r2SCAN predicts that orthorhombic Ga$_{2}$InPAs$_{2}$ (Imm2) has a volume of 23.7 Å³ per atom.
PET-MAD-S 1.6+D3(BJ) (machine-learned potential) predicts that orthorhombic B$_{4}$PAsSb$_{2}$ (Amm2) (biaxial ε$_{∥}$ = +1.5%, (010) plane) has a volume of 15.4 Å³ per atom.
PBEsol predicts that monoclinic AlIn$_{4}$Sb$_{3}$P$_{2}$ (Cm) (biaxial ε$_{∥}$ = +1%, (001) plane) has a volume of 29.7 Å³ per atom.
r2SCAN gives rhombohedral IrBaH$_{6}$ (R$\bar{3}$m) a volume of 12.1 Å³ per atom.
HISS+SOC predicts that Ba2SrCa (F-43m) has a volume of 58.3 Å³ per atom.
SG4 predicts that hexagonal CoIrV (P6$_{3}$/mmc) (biaxial ε$_{∥}$ = -1.5%, (0001) plane) has a volume of 11.9 Å³ per atom.
r2SCAN0 predicts that tetragonal MgBeGe$_{2}$As$_{4}$ (I$\bar{4}$2m) has a volume of 21.7 Å³ per atom.
HSE06 gives tetragonal CoSn$_{2}$ (cobalt distannide) (I4/mcm) a volume of 17.7 Å³ per atom. In experiments on it, the volume is 18.42 Å³/atom (diffraction).
MACE-MPA-0 (machine-learned potential) gives tetragonal Sn$_{8}$RhRu$_{3}$ (P422) (biaxial ε$_{∥}$ = +2%, (100) plane) a volume of 20.4 Å³ per atom.
PET-OMat-S (machine-learned potential) predicts that triclinic HgAgNaSiSeTe$_{3}$ (P1) has a volume of 32.8 Å³ per atom.
SevenNet-l3i5 (machine-learned potential) gives monoclinic NiCoIr$_{2}$ (C2/m) a volume of 12.9 Å³ per atom.
PBEsol gives Hg3SSe2 (Cc) a volume of 27.6 Å³ per atom.
PET-OMAD-S (machine-learned potential) predicts that KNaTeCl6 (P312) has a volume of 31.1 Å³ per atom.
SevenNet-0 (machine-learned potential) predicts that rhombohedral Y$_{3}$LaO$_{6}$ (R3) has a volume of 15.6 Å³ per atom.
MACE-MPA-0 (machine-learned potential) gives hexagonal Zn$_{3}$Ni$_{2}$Ti$_{3}$ (P$\bar{6}$2m) a volume of 14.6 Å³ per atom.
PBEsol predicts that TiNbAlN (P-6m2) has a volume of 13.4 Å³ per atom.
PBEsol predicts that MgZnSSe (P-4m2) (+3% biaxial strain in the (001) plane) has a volume of 22.9 Å³ per atom.
HSEsol predicts that orthorhombic GaPt$_{2}$CaSr (Imm2) (biaxial ε$_{∥}$ = -1.5%, (010) plane) has a volume of 21.5 Å³ per atom.
SOGGA predicts that tetragonal NbTi$_{2}$N$_{3}$ (I4/mmm) has a volume of 9.7 Å³ per atom.
MACE-MPA-0 (machine-learned potential) gives rhombohedral Pb$_{4}$SSe$_{3}$ (R3m) a volume of 38.5 Å³ per atom.
HSE06 gives cubic Cu$_{3}$Li (Pm$\bar{3}$m) a volume of 12.2 Å³ per atom.
r2SCAN predicts that hexagonal Mg$_{2}$Ba$_{2}$As$_{2}$O (P6$_{3}$/mmc) has a volume of 25.0 Å³ per atom.
PBEsol gives tetragonal NbTaAu$_{6}$S$_{8}$ (P$\bar{4}$m2) a volume of 25.1 Å³ per atom.
r2SCAN gives monoclinic CaCdBa$_{2}$Se$_{4}$ (P2/m) a volume of 30.2 Å³ per atom.